Calculated properties

| compound | symmetry | system | lab value | theory | remark | result |
|---|---|---|---|---|---|---|
| B20 MnGe | - | - | band gap 0 eV (a metal, no gap) | PBEsol+DMFT at 600 K with a fixed double counting, paramagnetic | - | paramagnet's gap by DMFT 0.0 eV; largest instantaneous local moment along one axis by DMFT 2.79 μB; paramagnet's largest lasting local moment along one axis by DMFT 2.20 μB |
| PrCoSi | P4/nmm | double counting: fixed, bands: r2scan, kelvin: 600 | - | r2SCAN+DMFT at 600 K with a fixed double counting, paramagnetic | 4f levels left out; 4f moments left out | paramagnet's gap by DMFT 0.0 eV; paramagnet's largest lasting local moment along one axis by DMFT 0.28 μB |
| FeTiTe | F4̄3m, No. 216 | - | - | PBEsol+DMFT at 600 K with a fixed double counting, paramagnetic | - | paramagnet's gap by DMFT 0.9 eV; largest instantaneous local moment along one axis by DMFT 1.64 μB; paramagnet's largest lasting local moment along one axis by DMFT 0.00 μB |
| Fe₅B₆ | Cmmm, No. 65 | u: 6.6, j: 0.41, double counting: fixed, bands: pbesol, kelvin: 600 | - | PBEsol+DMFT at 600 K with U = 6.6 eV, J = 0.41 eV and a fixed double counting, paramagnetic | - | paramagnet's gap by DMFT 0.0 eV; mass enhancement by DMFT 1.70; electronic heat capacity coefficient γ by DMFT, per formula unit 58.4 mJ/(mol K²); paramagnet's largest lasting local moment along one axis by DMFT 0.54 μB; largest instantaneous local moment along one axis by DMFT 1.67 μB |
| Ti₄AlN₂ | Cmcm, No. 63 | - | - | r2SCAN+DMFT at 600 K with a fixed double counting, paramagnetic | - | paramagnet's gap by DMFT 0.0 eV; mass enhancement by DMFT 1.17; largest instantaneous local moment along one axis by DMFT 1.56 μB; paramagnet's largest lasting local moment along one axis by DMFT 0.10 μB |
| Nb₂Co | I4/mcm, No. 140 | u: 6.7, double counting: fixed, bands: r2scan, kelvin: 600 | - | r2SCAN+DMFT at 600 K with U = 6.7 eV and a fixed double counting, paramagnetic | - | paramagnet's gap by DMFT 0.0 eV; mass enhancement by DMFT 1.24; electronic heat capacity coefficient γ by DMFT, per formula unit 6.8 mJ/(mol K²); paramagnet's largest lasting local moment along one axis by DMFT 0.10 μB; largest instantaneous local moment along one axis by DMFT 1.77 μB |
| Ti₃InO | Cmcm, No. 63 | - | - | r2SCAN+DMFT at 600 K with a fixed double counting, paramagnetic | - | paramagnet's gap by DMFT 0.0 eV; mass enhancement by DMFT 1.27; electronic heat capacity coefficient γ by DMFT, per formula unit 8.7 mJ/(mol K²); instantaneous local moment by DMFT 1.614 μB; lasting local moment by DMFT 0.23 μB |
| hexagonal Mn₅Si₃ | P6₃/mcm, No. 193 | double counting: fixed, kelvin: 600 | Mn5Si3 (P63/mcm): band gap 0 eV (metallic, no gap) | r2SCAN+DMFT at 600 K with a fixed double counting, paramagnetic | - | paramagnet's gap by DMFT 0.0 eV |
| V₂GaC MAX phase | - | - | - | PBEsol+DMFT at 600 K with a fixed double counting, paramagnetic | - | paramagnet's gap by DMFT 0.0 eV; mass enhancement by DMFT 1.23; electronic heat capacity coefficient γ by DMFT, per formula unit 6.7 mJ/(mol K²); largest instantaneous local moment along one axis by DMFT 1.80 μB; paramagnet's largest lasting local moment along one axis by DMFT 0.14 μB |
| ErFeIr | Imma, No. 74 | - | - | r2SCAN+DMFT at 600 K with a fixed double counting, paramagnetic | 4f levels left out; 4f moments left out | paramagnet's gap by DMFT 0.0 eV; largest instantaneous local moment along one axis by DMFT 2.29 μB; paramagnet's largest lasting local moment along one axis by DMFT 1.70 μB |
| ScNi4As2 | P42/mnm | - | - | PBEsol+DMFT at 600 K with a fixed double counting, paramagnetic | - | paramagnet's gap by DMFT 0.0 eV; mass enhancement by DMFT 1.37; electronic heat capacity coefficient γ by DMFT, per formula unit 12.3 mJ/(mol K²); largest instantaneous local moment along one axis by DMFT 0.99 μB; paramagnet's largest lasting local moment along one axis by DMFT 0.09 μB |
| ThCr2Si2-type LaCo₂Si₂ | - | - | - | r2SCAN+DMFT at 600 K with a fixed double counting, paramagnetic | - | paramagnet's gap by DMFT 0.0 eV; mass enhancement by DMFT 1.37; instantaneous local moment by DMFT 1.363 μB; lasting local moment by DMFT 0.23 μB |
| ZrTi2O | Cmmm | - | - | r2SCAN+DMFT at 600 K with a fixed double counting, paramagnetic | - | paramagnet's gap by DMFT 0.0 eV; mass enhancement by DMFT 1.11; electronic heat capacity coefficient γ by DMFT, per formula unit 6.6 mJ/(mol K²); instantaneous local moment by DMFT 1.56 μB; lasting local moment by DMFT 0.09 μB |
| Dy₄CoCd | F4̄3m, No. 216 | - | - | PBEsol+DMFT at 600 K with a fixed double counting, paramagnetic | 4f levels left out; 4f moments left out | paramagnet's gap by DMFT 0.0 eV; mass enhancement by DMFT 1.03; electronic heat capacity coefficient γ by DMFT, per formula unit 12.8 mJ/(mol K²); largest instantaneous local moment along one axis by DMFT 1.41 μB; paramagnet's largest lasting local moment along one axis by DMFT 0.08 μB |
| ThNi2Ge2 | I4/mmm | - | - | PBEsol+DMFT at 600 K with a fixed double counting, paramagnetic | - | paramagnet's gap by DMFT 0.0 eV; mass enhancement by DMFT 1.19; electronic heat capacity coefficient γ by DMFT, per formula unit 6.9 mJ/(mol K²); largest instantaneous local moment along one axis by DMFT 0.99 μB; paramagnet's largest lasting local moment along one axis by DMFT 0.10 μB |
| Zr₂Mn₄P₃ | Amm2, No. 38 | double counting: fixed, bands: r2scan, kelvin: 600 | - | r2SCAN+DMFT at 600 K with a fixed double counting, paramagnetic | - | paramagnet's gap by DMFT 0.0 eV; lasting local moment by DMFT 3.24 μB; largest instantaneous local moment along one axis by DMFT 3.46 μB |
| HfTi₃ | P6₃/mmc, No. 194 | - | - | PBEsol+DMFT at 600 K with a fixed double counting, paramagnetic | - | paramagnet's gap by DMFT 0.0 eV; mass enhancement by DMFT 1.17; electronic heat capacity coefficient γ by DMFT, per formula unit 11.6 mJ/(mol K²); largest instantaneous local moment along one axis by DMFT 1.66 μB; paramagnet's largest lasting local moment along one axis by DMFT 0.16 μB |
| Ca₃Pd₇As₄ | C2/m, No. 12 | - | - | r2SCAN+DMFT at 600 K with a fixed double counting, paramagnetic | - | paramagnet's gap by DMFT 0.0 eV; mass enhancement by DMFT 1.03; instantaneous local moment by DMFT 0.705 μB; lasting local moment by DMFT 0.03 μB |
| ZrTiNi₂H₆ | Amm2, No. 38 | u: 4.5, double counting: fixed, kelvin: 600 | - | PBEsol+DMFT at 600 K with U = 4.5 eV and a fixed double counting, paramagnetic | - | paramagnet's gap by DMFT 0.0 eV; mass enhancement by DMFT 1.10; electronic heat capacity coefficient γ by DMFT, per formula unit 7.2 mJ/(mol K²); paramagnet's largest lasting local moment along one axis by DMFT 0.10 μB; largest instantaneous local moment along one axis by DMFT 1.62 μB |
| Ti₂NbC₃ | P3̄m1, No. 164 | double counting: fixed, bands: pbesol, kelvin: 600 | - | PBEsol+DMFT at 600 K with a fixed double counting, paramagnetic | - | paramagnet's gap by DMFT 0.0 eV; mass enhancement by DMFT 1.06; electronic heat capacity coefficient γ by DMFT, per formula unit 4.2 mJ/(mol K²); lasting local moment by DMFT 0.08 μB; instantaneous local moment by DMFT 1.644 μB |
| Mn₇GaN₂ | P4/mmm, No. 123 | - | - | r2SCAN+DMFT at 600 K with a fixed double counting, paramagnetic | - | paramagnet's gap by DMFT 0.0 eV; largest instantaneous local moment along one axis by DMFT 3.94 μB; paramagnet's largest lasting local moment along one axis by DMFT 3.82 μB |
| Mn3FeGe2 | Ibam | - | - | PBEsol+DMFT at 600 K with a fixed double counting, paramagnetic | - | paramagnet's gap by DMFT 0.0 eV; largest instantaneous local moment along one axis by DMFT 3.54 μB; lasting local moment by DMFT 3.34 μB |
| Nb₆Mo₅Rh | Immm, No. 71 | u: 2.5, j: 0.51, double counting: fixed, kelvin: 600 | - | PBEsol+DMFT at 600 K with U = 2.5 eV, J = 0.51 eV and a fixed double counting, paramagnetic | - | paramagnet's gap by DMFT 0.0 eV; mass enhancement by DMFT 1.10; electronic heat capacity coefficient γ by DMFT, per formula unit 17.0 mJ/(mol K²); paramagnet's largest lasting local moment along one axis by DMFT 0.10 μB; largest instantaneous local moment along one axis by DMFT 1.73 μB |
| HfMnAl | Amm2, No. 38 | - | - | r2SCAN+DMFT at 600 K with a fixed double counting, paramagnetic | - | paramagnet's gap by DMFT 0.0 eV; largest instantaneous local moment along one axis by DMFT 2.42 μB; lasting local moment by DMFT 1.46 μB |
| Nb₂Cr₂C₃ | C2/m, No. 12 | - | - | PBEsol+DMFT at 600 K with a fixed double counting, paramagnetic | - | paramagnet's gap by DMFT 0.0 eV; mass enhancement by DMFT 1.31; electronic heat capacity coefficient γ by DMFT, per formula unit 12.7 mJ/(mol K²); instantaneous local moment by DMFT 1.94 μB; lasting local moment by DMFT 0.34 μB |
| Fe₄GaAl₃ | Pmmm, No. 47 | - | - | r2SCAN+DMFT at 600 K with a fixed double counting, paramagnetic | - | paramagnet's gap by DMFT 0.0 eV; largest instantaneous local moment along one axis by DMFT 2.14 μB; lasting local moment by DMFT 1.55 μB |
| V₅C₂ | C2/c, No. 15 | - | - | r2SCAN+DMFT at 600 K with a fixed double counting, paramagnetic | - | paramagnet's gap by DMFT 0.0 eV; mass enhancement by DMFT 1.21; electronic heat capacity coefficient γ by DMFT, per formula unit 7.4 mJ/(mol K²); largest instantaneous local moment along one axis by DMFT 1.79 μB; paramagnet's largest lasting local moment along one axis by DMFT 0.11 μB |
| Zr₃NbC₄ | R3̄m, No. 166 | - | - | r2SCAN+DMFT at 600 K with a fixed double counting, paramagnetic | - | paramagnet's gap by DMFT 0.0 eV; mass enhancement by DMFT 1.02; instantaneous local moment by DMFT 1.639 μB |
| Ti₆Ga₂N | P4/mmm, No. 123 | - | - | r2SCAN+DMFT at 600 K with a fixed double counting, paramagnetic | - | paramagnet's gap by DMFT 0.0 eV; mass enhancement by DMFT 1.27; electronic heat capacity coefficient γ by DMFT, per formula unit 30.0 mJ/(mol K²); largest instantaneous local moment along one axis by DMFT 1.62 μB; paramagnet's largest lasting local moment along one axis by DMFT 0.27 μB |
| TiPd₂Al₃ | P3̄m1, No. 164 | double counting: fixed, bands: pbesol, kelvin: 600 | - | PBEsol+DMFT at 600 K with a fixed double counting, paramagnetic | - | paramagnet's gap by DMFT 0.0 eV; mass enhancement by DMFT 1.25; electronic heat capacity coefficient γ by DMFT, per formula unit 9.9 mJ/(mol K²); lasting local moment by DMFT 0.39 μB; instantaneous local moment by DMFT 1.746 μB |
| TiCoNi2 | Amm2 | - | - | r2SCAN+DMFT at 600 K with a fixed double counting, paramagnetic | - | paramagnet's gap by DMFT 0.0 eV; mass enhancement by DMFT 1.49; electronic heat capacity coefficient γ by DMFT, per formula unit 12.6 mJ/(mol K²); largest instantaneous local moment along one axis by DMFT 1.59 μB; paramagnet's largest lasting local moment along one axis by DMFT 0.33 μB |
| Sc₃Co₂Ge₃ | Cmcm, No. 63 | - | - | PBEsol+DMFT at 600 K with a fixed double counting, paramagnetic | - | paramagnet's gap by DMFT 0.0 eV; mass enhancement by DMFT 1.30; electronic heat capacity coefficient γ by DMFT, per formula unit 15.3 mJ/(mol K²); largest instantaneous local moment along one axis by DMFT 1.42 μB; paramagnet's largest lasting local moment along one axis by DMFT 0.20 μB |